Simulation summary

At the HSE06@PBE level, hexagonal Na₃Sb (space group P6₃/mmc, No. 194) (at a pressure of 6 GPa) shows a computed band gap of 1.7 eV. In experiments on Na3Sb (α, P63/mmc) at ambient pressure, the band gap is 1.1 eV.

At the PBE+D3(BJ) level, SiO₂ (space group Pna2₁, No. 33) (+3% biaxial strain parallel to (001), zero out-of-plane strain) shows a computed band gap of 5.4 eV. Measurements on unstrained SiO2 (amorphous) find a band gap of 8.9 eV (approximate).

At the PBE level, SrZrCo₄Ge₄ (space group C2/m, No. 12) (+2.25% (010) biaxial strain) shows a computed band gap of 0.0 eV.

At the PBE level, Ta₃W₂C₅ (space group Immm, No. 71) (-0.5% (001) biaxial strain) shows a computed band gap of 0.0 eV.

At the r²SCAN level, La₂YAl₃O₉ (space group P4/mmm, No. 123) shows a computed band gap of 3.8 eV.

According to PBEsol, B₄SbP₃ (space group P4̄3m, No. 215) has a computed band gap of 0.8 eV.

At the PBE level, ordered Sn₀.₅Ge₀.₂₅Si₀.₂₅O₂ (space group Pm, No. 6) (+1.5% (001) biaxial strain) shows a computed band gap of 1.0 eV.

At the HSE06@PBE level, a two-dimensional crystal of WS₂ (isotropic in-plane strain of +2%) shows a computed band gap of 1.9 eV.

At the HSE06 level, Y2CdP2Br2 (space group R3m) (+1.5% biaxial strain in the (0001) plane) shows a computed band gap of 1.2 eV.

According to r²SCAN, ZnSiSb₂ (space group P4/mmm, No. 123) (fixed ZnSiBi₂ cell) has a computed band gap of 0.0 eV.

According to r²SCAN, Mn₂Co₄SnSb (space group R3̄m, No. 166) has a computed band gap of 0.0 eV.

According to PBEsol, NbC (space group P6̄m2, No. 187) (fixed NbN cell) has a computed band gap of 0.0 eV. In experiments on unstrained NbC (Fm-3m), the band gap is 0 eV (a metal, no gap).